DFT results

* CrMoC2S2 [P2/m, No. 10]: MACE-MPA-0 (machine-learned potential) formation energy per atom 0.50 eV atom⁻¹
* germanium(II) telluride [F-43m, No. 216]: DFT (PBEsol) formation energy per atom 0.25 eV atom⁻¹ [observed: GeTe (R3m): formation enthalpy = -49.5 kJ/mol (powder, 298 K)]
* SnGe3Si2N8 [Pm]: WC (remark: doubtful: it includes the strain energy of another functional's geometry) formation energy per atom -0.33 eV atom⁻¹
* SnGeO4 [F-43m]: r2SCAN meta-GGA formation energy per atom -1.49 eV atom⁻¹
* NbTaSb2O10 [Pm, No. 6]: r2SCAN meta-GGA (remark: doubtful: it includes the strain energy of another functional's geometry) formation energy per atom -2.16 eV atom⁻¹
* ZnTa3 [Pmm2, No. 25]: vdW-DF-cx formation energy per atom 0.15 eV atom⁻¹
* MnCoPt3Ni3 [P-4m2]: DFT (PBE) formation energy per atom -0.17 eV atom⁻¹
* CrMoSe6 [Fm-3m, No. 225]: DFT-LDA (remark: doubtful: it includes the strain energy of another functional's geometry) formation energy per atom 0.28 eV atom⁻¹